willemite (Zn₂SiO₄)
functional: PET-OMATPES (a learned potential that was trained on r2SCAN), at its own relaxed structure and not DFT's
formation energy: -2.25 eV per atom
experiment: formation enthalpy = -379.8 kcal/mol (willemite, 298 K)

β-MgMoO4 in C2/m
functional: LDA
formation energy: -2.56 eV per atom
experiment: formation enthalpy = -329.9 kcal/mol, or -2.384 eV/atom (298 K)

polydymite (Ni₃S₄)
functional: r2SCAN+D3
remark: D3 may have made this false
formation energy: -0.51 eV per atom
experiment: formation enthalpy = -301.2 kJ/mol (298 K)

full-Heusler SnMnNi₂
functional: BLYP
formation energy: -0.03 eV per atom
experiment: formation enthalpy = -118.8 kJ/mol (298 K, direct reaction calorimetry)

CrCl₂ in #58
functional: revPBE
remark: it relaxed far from the starting structure
formation energy: -0.99 eV per atom
experiment: formation enthalpy = -94.56 kcal/mol (298 K)

CaB4O7 in P21/c
functional: r2SCAN+D4
formation energy: -2.83 eV per atom
experiment: formation enthalpy = -3360.3 kJ/mol (single crystal, 298 K)

C49 ZrSi₂
functional: vdW-DF3-opt2
formation energy: -0.69 eV per atom
experiment: formation enthalpy = -159.4 kJ/mol (orthorhombic, 298 K)

rhombohedral BiI₃
functional: HSE06, corrected for spin-orbit coupling
formation energy: -0.44 eV per atom
experiment: formation enthalpy = -0.391 eV/atom (298 K)

pyrochlore Os₂KO₆
functional: revTPSS
formation energy: -1.10 eV per atom

ZnO
functional: PBE
formation energy: -1.43 eV per atom
experiment: formation enthalpy = -350.5 kJ/mol, or -1.816 eV/atom (wurtzite, 298.15 K)

EuK₂SiSe₅ in #14
functional: RPBE
formation energy: -1.04 eV per atom

Mo₃Zn₂O₈ in #186
functional: r2SCAN+D4
formation energy: -2.04 eV per atom

brucite (MgO₂H₂)
functional: revTPSS
formation energy: -1.66 eV per atom
experiment: formation enthalpy = -924.66 kJ/mol, or -1.9167 eV/atom (298 K)

alpha-CuN₃
functional: r2SCAN+D3
formation energy: 0.59 eV per atom
experiment: formation enthalpy = 66.7 kcal/mol (298 K, azide)

Co2VGa in Fm-3m
functional: r2SCAN+D3
formation energy: -0.34 eV per atom
experiment: formation enthalpy = -113.6 kJ/mol (powder, 298 K, high-temperature direct synthesis calorimetry)

ZnBa₂Si₂O₇ in #15
functional: HSE06
formation energy: -2.87 eV per atom

Cu12Sb4S13 in I-43m
functional: HSEsol
formation energy: -0.32 eV per atom
experiment: formation enthalpy = -929.8 kJ/mol (powder, 298 K, EMF with a Cu+ solid electrolyte)

defect chalcopyrite Ga₂ZnSe₄
functional: r2SCAN0
formation energy: -0.87 eV per atom

TiBr₂ in #164
functional: vdW-DF-cx
formation energy: -1.11 eV per atom
experiment: formation enthalpy = -95 kcal/mol (298 K)

Co3Al2Si3O12 in Ia-3d
functional: r2SCAN
formation energy: -2.52 eV per atom

rutile MgF₂
functional: RPBE
formation energy: -3.41 eV per atom
experiment: formation enthalpy = -1124 kJ/mol (rutile)

Pd2HfGa in Fm-3m
functional: r2SCAN
formation energy: -0.75 eV per atom

VYO₄ in #141
functional: r2SCANh
formation energy: -3.31 eV per atom

witherite (BaCO₃) in #62
functional: optB88-vdW
formation energy: -2.46 eV per atom
experiment: formation enthalpy = -1216 kJ/mol, or -2.521 eV/atom (298 K)